crystal	symmetry	case	functional	remark	result	measured
Fe₂Nb₂O₇(010) surface	C2/m	12.1 Å thick film	HSEsol	-	magnetic moment 0.73 μB/atom	-
K₃Na₃Cd₃SnPb₂S₁₂	C2	-	PBEsol	doubtful: it relaxed to a cell whose proportions differ from the given one's by over 8%	onset of strong absorption (10 per μm) 1.959 eV; reflectance at 589 nm 26.85 %; refractive index at 589 nm 2.866; extinction coefficient at 589 nm 0.852; refractive index at 193 nm 1.953; extinction coefficient at 193 nm 1.593	-
InGa₂Sn(101) surface	P4/nmm	4.1 Å thick film	r²SCAN	doubtful	density of states within about 0.2 eV of the Fermi level 0.499 states/eV per atom	-
TaNbMoP₃	P3m1	Hf_Ta defect, 1 of 4 replaced	HSE06	doubtful: it includes the strain energy of another functional's geometry	substitution energy -0.43 eV	-
ZrS₂I₂	C2/m	I_S× defect (site 1 of 2), 30-atom simulation cell	rVV10	-	net spin moment of the cell 1 μB; largest spin moment on one atom 0.432 μB	-
post-perovskite MgGeO3	Cmcm	-	DD-r2SCANH	-	computed widest gap near the Fermi level 5.989 eV; computed gap between filled and empty levels 5.989 eV	MgGeO3 (Pbca): optical gap 5.68 eV (polycrystal, 295 K, diffuse reflectance)
Bi₃ScO₆	R3̄	-	PBEsol	doubtful	hole mass (harmonic mean over directions) 1.247 m_e	-
Hf₂Ti₂SSe₇	P3m1	-	rMS-RPBEl	doubtful: it includes the strain energy of another functional's geometry	formation energy -1.19 eV/atom	-
MgLa₂Zn₄Si₃	P4̄m2	Ni_Zn defect (site 3 of 3), 12.5% Ni substitution	PBEsol	doubtful	density of states within about 0.4 eV of the Fermi level 0.284 states/eV per atom	-
CaY2O4	Fd-3m	-	HSE06	-	bulk modulus 120 GPa	-
Hf₃Mn₂Ag(110) surface	P4/mmm	4.4 Å thick film	PBEsol+SOC	-	work function 3.93 eV	-
MnFeGe	Pnma	(100) surface, 12.8 Å film	HSE06	-	work function 3.42 eV	-